GdInO3 (Pnma), (001) surface, 8.3 Å film by PBEsol => net magnetization 1.4 Bohr magnetons per atom
Y3FeAg, slab cut parallel to the (010) plane, film thickness ~8 Å, plane indexed on the ordered lattice, Au replacing the outermost Ag atoms by optPBE-vdW => net magnetization 0.0 Bohr magnetons per atom
trigonal Mn2SnF6 (P-31m), (11-20) face, slab thickness = 11.1 Å by HSE03 => net magnetization 1.1 Bohr magnetons per atom
orthorhombic Ga2MnWO8 (Cmmm) by HSEsol => net magnetization 0.2 Bohr magnetons per atom
orthorhombic cobalt tellurite (Pnma), (100) face, slab thickness = 12.0 Å by r²SCAN+rVV10 (remark: not the ground state) => net magnetization 0.6 Bohr magnetons per atom
Y2RuFe3 (P63/mmc), (10-10) surface, 4.4 Å film by r2SCAN => net magnetization 1.4 Bohr magnetons per atom
tetragonal Fe3Pt2Ni5 (P4/mmm) by HSE06 => net magnetization 1.4 Bohr magnetons per atom
tetragonal FeCoZn (I4mm), (100) face, slab thickness = 11.4 Å by HISS (remark: doubtful: the cells may be in different spin or electronic states, so their differences needn't come from the stated change) => net magnetization 1.7 Bohr magnetons per atom
tetragonal Ir2CoPt (P4mm), (110) face, slab thickness = 7.6 Å by LDA (remark: doubtful) => net magnetization 0.4 Bohr magnetons per atom
monoclinic Ni2Cu (C2/c) by r²SCAN+rVV10 => net magnetization 0.4 Bohr magnetons per atom
RuNi (P3m1), (11-20) surface, 3.9 Å film by r2SCAN => net magnetization 0.7 Bohr magnetons per atom
CeCuOS (P4/nmm), (100) surface, 7.7 Å film by PBEsol => net magnetization 0.2 Bohr magnetons per atom
orthorhombic WIrCo2 (Cmcm) by optB88-vdW => net magnetization 0.2 Bohr magnetons per atom
rhombohedral NaCrSe2 (R3m) by r2SCAN => net magnetization 0.8 Bohr magnetons per atom [measured: NaCrSe2 (R-3m): saturation moment per atom = 0.75 μB (single crystal, in a saturating field, 2 K, SQUID magnetometry)]
trigonal Co3CuAl2 (P3m1), (11-20) face, slab thickness = 7.8 Å by r2SCAN => net magnetization 0.8 Bohr magnetons per atom
GdPdAl, slab cut parallel to the (10-10) plane, film thickness ~12 Å by r2SCAN => net magnetization 2.5 Bohr magnetons per atom
monoclinic Mn3Fe4 (C2/m), (100) face, slab thickness = 8.0 Å by HSE06 => net magnetization 3.2 Bohr magnetons per atom
cubic Ni4SnSiO8 (F-43m) by TM => net magnetization 0.6 Bohr magnetons per atom
triclinic Ag14MnAu (P-1) by PBEsol => net magnetization 0.3 Bohr magnetons per atom
trigonal Co2Ni7 (P-31m), (11-20) face, slab thickness = 6.4 Å by LDA => net magnetization 0.9 Bohr magnetons per atom
monoclinic nickel metasilicate (C2/c), (001) face, slab thickness = 7.3 Å by r²SCAN+rVV10 => net magnetization 0.4 Bohr magnetons per atom
Mn6Co5Ga (Cmmm), (010) surface, 18.1 Å film by r2SCAN => net magnetization 2.4 Bohr magnetons per atom
HfCu2In, slab cut parallel to the (110) plane, t ≈ 9 Å, outermost Cu atoms replaced with Co by PBEsol (remark: doubtful) => net magnetization 0.0 Bohr magnetons per atom
tetragonal Fe5CoNi4 (P4/m) by r2SCAN => net magnetization 1.9 Bohr magnetons per atom